Simulation summary

DFT-r2SCAN run on A15 Ti3Ir (Pm-3n) finished: unit-cell edge length a = 4.995 Å, crystallographic density D_x = 8.947 g/cm³, average nearest-neighbor distance = 2.571 Å, minimum first-shell coordination distance d_min of Ir = 2.793 Å, longest Ir bond length in the first coordination shell = 2.793 Å [measured: a = 5 Å (A15)]
DFT-r2SCAN run on Ga2Cu2CaSr (P-3m1) finished: unit-cell edge length a = 4.317 Å, lattice parameter c = 8.191 Å, crystallographic density D_x = 4.951 g/cm³, average nearest-neighbor distance = 2.737 Å
DFT-r2SCAN run on KBC (P63/mmc) finished: unit-cell edge length a = 2.854 Å, lattice parameter c = 9.798 Å, crystallographic density D_x = 2.976 g/cm³, average nearest-neighbor distance = 2.050 Å, avg. distance from B to its 3 NNs = 1.648 Å
DFT-HSE06 run on InAlY2O6 (Cm), (100) plane strained biaxially by -3% finished: unit-cell edge length a = 6.266 Å, cell parameter along the b axis = 10.23 Å, lattice parameter c = 11.53 Å, crystallographic density D_x = 5.604 g/cm³, average nearest-neighbor distance = 1.969 Å, minimum first-shell coordination distance d_min of O = 1.809 Å
DFT-r2SCAN run on Zn4CdS2Te3 (R3m) finished: unit-cell edge length a = 4.198 Å, lattice parameter c = 51.24 Å, crystallographic density D_x = 5.229 g/cm³, average nearest-neighbor distance = 2.480 Å
DFT-r2SCAN run on Al2GaInSb4 (Amm2) finished: unit-cell edge length a = 4.437 Å, cell parameter along the b axis = 8.877 Å, lattice parameter c = 12.48 Å, crystallographic density D_x = 4.901 g/cm³, average nearest-neighbor distance = 2.686 Å
DFT-r2SCAN run on WCa3O6 (C2/m), +1.5% axial strain in the [100] direction finished: unit-cell edge length a = 9.862 Å, cell parameter along the b axis = 5.707 Å, lattice parameter c = 5.673 Å, crystallographic density D_x = 5.037 g/cm³, average nearest-neighbor distance = 2.037 Å, minimum first-shell coordination distance d_min of O = 1.925 Å
DFT-r2SCAN run on Sc2Se2Te (Immm) finished: unit-cell edge length a = 3.984 Å, cell parameter along the b axis = 5.376 Å, lattice parameter c = 12.67 Å, crystallographic density D_x = 4.595 g/cm³, average nearest-neighbor distance = 2.742 Å, minimum first-shell coordination distance d_min of Se = 2.699 Å
DFT-r2SCAN run on In3Pt2Pd (P-3m1) (remark: doubtful: the k-mesh, or the interpolation on it, may be too coarse) finished: unit-cell edge length a = 4.621 Å, lattice parameter c = 5.745 Å
DFT-HSE06 run on BaMgO2 (P4/nmm) finished: unit-cell edge length a = 3.927 Å, lattice parameter c = 7.788 Å, crystallographic density D_x = 5.354 g/cm³, average nearest-neighbor distance = 2.185 Å
DFT-r2SCAN run on α-IrV finished: unit-cell edge length a = 5.747 Å, cell parameter along the b axis = 6.737 Å, lattice parameter c = 2.816 Å, crystallographic density D_x = 14.81 g/cm³, average nearest-neighbor distance = 2.490 Å [measured: a = 5.791, b = 6.756, c = 2.796 Å (diffraction, on the paper's own axes)]
DFT-r2SCAN run on Mg2Ge3O8 (C2/m) finished: unit-cell edge length a = 9.916 Å, cell parameter along the b axis = 5.691 Å, lattice parameter c = 4.881 Å, crystallographic density D_x = 4.876 g/cm³, average nearest-neighbor distance = 1.891 Å, conventional-cell β = 102.7 degrees
DFT-r2SCAN run on Zr2B (R-3m) finished: unit-cell edge length a = 3.204 Å, lattice parameter c = 34.46 Å, crystallographic density D_x = 6.283 g/cm³, average nearest-neighbor distance = 2.504 Å
DFT-r2SCAN run on cubic antiperovskite Ca3GeO (Pm-3m), at 4 gigapascals finished: unit-cell edge length a = 4.619 Å, crystallographic density D_x = 3.519 g/cm³, average nearest-neighbor distance = 2.501 Å, minimum first-shell coordination distance d_min of O = 2.310 Å, longest O bond length in the first coordination shell = 2.310 Å, relative volume change = -5.350 % [measured: Ca3GeO (Pm-3m) at ambient pressure: a = 4.728 Å (diffraction)]
DFT-r2SCAN run on BaMgCu2 (C2/m) finished: unit-cell edge length a = 7.861 Å, cell parameter along the b axis = 4.541 Å, lattice parameter c = 6.143 Å, crystallographic density D_x = 4.826 g/cm³, average nearest-neighbor distance = 2.763 Å, avg. distance from Mg to its 6 NNs = 2.643 Å
DFT-r2SCAN run on ε-SnAg3, +0.75% axial strain in the [010] direction (remark: doubtful: the k-mesh, or the interpolation on it, may be too coarse) finished: unit-cell edge length a = 4.812 Å, cell parameter along the b axis = 6.050 Å, lattice parameter c = 5.185 Å [measured: SnAg3 (Pmmn): a = 4.78, b = 5.968, c = 5.184 Å (diffraction, on the paper's own axes)]
DFT-PBEsol run on orthorhombic InS (Pnnm) finished: unit-cell edge length a = 4.353 Å, cell parameter along the b axis = 10.69 Å, lattice parameter c = 3.946 Å, crystallographic density D_x = 5.312 g/cm³, average nearest-neighbor distance = 2.514 Å [measured: a = 4.443, b = 10.642, c = 3.94 Å (diffraction, on the paper's own axes), density = 5.18 g/cm³]
DFT-r2SCAN run on Ga7InP8 (R3m) finished: unit-cell edge length a = 3.892 Å, lattice parameter c = 76.49 Å, crystallographic density D_x = 4.222 g/cm³, average nearest-neighbor distance = 2.367 Å
DFT-HSE06 run on LiFeF4 (Cmmm) finished: unit-cell edge length a = 6.395 Å, cell parameter along the b axis = 6.795 Å, lattice parameter c = 3.060 Å, crystallographic density D_x = 3.465 g/cm³, average nearest-neighbor distance = 1.936 Å, minimum first-shell coordination distance d_min of Fe = 1.875 Å
DFT-r2SCAN run on SnGeSi (P3m1) finished: unit-cell edge length a = 4.173 Å, lattice parameter c = 10.23 Å, crystallographic density D_x = 4.723 g/cm³, average nearest-neighbor distance = 2.495 Å, minimum first-shell coordination distance d_min of Si = 2.347 Å, longest Si bond length in the first coordination shell = 2.574 Å
HSE06+D3 run on N (P63/mmc), +3% axial strain in the [11-20] direction finished: unit-cell edge length a = 3.664 Å, crystallographic density D_x = 1.062 g/cm³, average nearest-neighbor distance = 1.102 Å, minimum first-shell coordination distance d_min of N = 1.102 Å, longest N bond length in the first coordination shell = 1.102 Å, average transverse strain = -0.921 % [measured: unstrained N2 (hexagonal, P63/mmc): a = 4.03, c = 6.59 Å (39 K); unstrained N2 (β, hcp, P63/mmc): density = 0.995 g/cm³ (39 K, X-ray diffraction)]
DFT-HSE06 run on Zn4BeS4Te (R3m), -1.2% axial strain in the [11-20] direction finished: unit-cell edge length a = 3.864 Å, lattice parameter c = 47.68 Å, crystallographic density D_x = 4.290 g/cm³, average nearest-neighbor distance = 2.303 Å, minimum first-shell coordination distance d_min of Be = 2.080 Å, longest Be bond length in the first coordination shell = 2.329 Å
DFT-r2SCAN run on Sn4Ni2Pd (R-3m), at 12 gigapascals finished: unit-cell edge length a = 4.032 Å, lattice parameter c = 26.07 Å, crystallographic density D_x = 9.483 g/cm³, average nearest-neighbor distance = 2.544 Å, minimum first-shell coordination distance d_min of Pd = 2.576 Å, longest Pd bond length in the first coordination shell = 2.692 Å
DFT-r2SCAN run on In4As2NP (Cm) finished: unit-cell edge length a = 15.07 Å, cell parameter along the b axis = 4.090 Å, lattice parameter c = 7.067 Å, crystallographic density D_x = 5.627 g/cm³, average nearest-neighbor distance = 2.393 Å, conventional-cell β = 117.6 degrees